Simulation summary

According to r²SCAN+SOC, L12 AuCu3 (Pm-3m) has a ΔHf of -0.05 eV atom⁻¹. In experiments on it, the formation enthalpy is -28.45 kJ/mol (quoted from Orr).
According to revTPSS, InGaNSb (P3m1) (remark: doubtful: it includes the strain energy of another functional's geometry) has a ΔHf of 0.16 eV atom⁻¹.
At the DFT (r2SCAN) level, cassiterite (tin dioxide) shows a ΔHf of -1.87 eV atom⁻¹. In the lab, it shows a formation enthalpy of -577.6 kJ/mol (298 K).
According to DFT (r2SCAN), 6H-silicon carbide (P6_3mc) (initially P63mc) has a ΔHf of -0.36 eV atom⁻¹. As measured, it has a formation enthalpy of -65.2 kJ/mol, or -0.338 eV/atom (6H, 298 K).
At the rVV10 level, WMoO6 (Pmc2_1) shows a ΔHf of -2.18 eV atom⁻¹.
At the DFT (PBEsol) level, a 2D slab of SnMoS4 (remark: doubtful: it includes the strain energy of another functional's geometry) shows a ΔHf of -0.37 eV atom⁻¹.
At the DFT (PBEsol) level, Fe6Al2SnSi3 (P3m1) shows a ΔHf of -0.30 eV atom⁻¹.
According to PBE+D3, BiSbSeTe2 (P2_1/m) has a ΔHf of -0.27 eV atom⁻¹.
At the rSCAN level, Li2PtP2O7 (Imma) (remark: doubtful: it includes the strain energy of another functional's geometry) shows a ΔHf of -2.16 eV atom⁻¹.
According to DFT (PBE), GaBP2 (P-4m2) has a ΔHf of -0.20 eV atom⁻¹.
According to MACE-MPA-0 (machine-learned potential), ZrMoS4 (P2/m) (remark: doubtful: it includes the strain energy of another functional's geometry) has a ΔHf of -0.99 eV atom⁻¹.
At the rVV10 level, PdPtS4O10 (P-1) shows a ΔHf of -0.94 eV atom⁻¹.
At the DFT (PBEsol) level, delta-V2O5 (C2/c) (remark: doubtful: it includes the strain energy of another functional's geometry) shows a ΔHf of -2.22 eV atom⁻¹. Experimentally, V2O5 (Pmmn) has a formation enthalpy of -373 kcal/mol (298 K).
According to SevenNet-l3i5+D3(BJ) (machine-learned potential), ScY2AlN4 (P-42m) has a ΔHf of -1.48 eV atom⁻¹.
According to SevenNet-0 (machine-learned potential), TiCuAl2 (P4/mmm) has a ΔHf of -0.37 eV atom⁻¹.
According to DFT (PBE), ZrFeAuIn (P4mm) has a ΔHf of -0.19 eV atom⁻¹.
According to DFT (PBE), CoPtNi (I4mm) has a ΔHf of -0.05 eV atom⁻¹.
According to DFT (PBE), TaRhCo2 (P4/mmm) (remark: doubtful: it includes the strain energy of another functional's geometry) has a ΔHf of -0.32 eV atom⁻¹.
According to MACE-MPA-0 (machine-learned potential), Sr2HfTaO6 (P4/mcc) has a ΔHf of -3.27 eV atom⁻¹.
According to MACE-MPA-0 (machine-learned potential), Au2BaSnO4 (P-3m1) has a ΔHf of -1.12 eV atom⁻¹.
At the SevenNet-l3i5 (machine-learned potential) level, spinel zinc indate shows a ΔHf of -1.52 eV atom⁻¹.
According to DFT (PBEsol), AlBAs2 (P-3m1) (remark: doubtful: it includes the strain energy of another functional's geometry) has a ΔHf of 0.18 eV atom⁻¹.
According to DFT (PBE), Au2MnSnS4 (I-42m) (remark: doubtful: it includes the strain energy of another functional's geometry) has a ΔHf of -0.19 eV atom⁻¹.
At the MACE-MPA-0 (machine-learned potential) level, cubic BTO (starting from the Pm-3m structure) shows a ΔHf of -3.22 eV atom⁻¹. In experiments on BaTiO3 (P4mm), the formation enthalpy is -397.6 kcal/mol (298 K).
According to DFT (PBE), Cr4TiVC4 (C2/m) has a ΔHf of -0.32 eV atom⁻¹.
At the SevenNet-0 (machine-learned potential) level, CsMgBiH6 (P3m1) shows a ΔHf of 0.12 eV atom⁻¹.
According to AM05, TaMo2 (I4/mmm) (remark: doubtful: it includes the strain energy of another functional's geometry) has a ΔHf of -0.16 eV atom⁻¹.
According to PBE+U, Li4Ti5Fe3O16 (Cm) has a ΔHf of -2.80 eV atom⁻¹.
According to DFT (PBEsol), KCo2Mg9 (P6/mmm) has a ΔHf of 0.14 eV atom⁻¹.
At the DFT (PBE) level, HfNiSb (Pnma) shows a ΔHf of -0.51 eV atom⁻¹.
According to DFT (PBEsol), HgZnSe2 (P3m1) has a ΔHf of -0.40 eV atom⁻¹.
At the MACE-MPA-0 (machine-learned potential) level, GdZnTl (P6_3/mmc) shows a ΔHf of -0.34 eV atom⁻¹.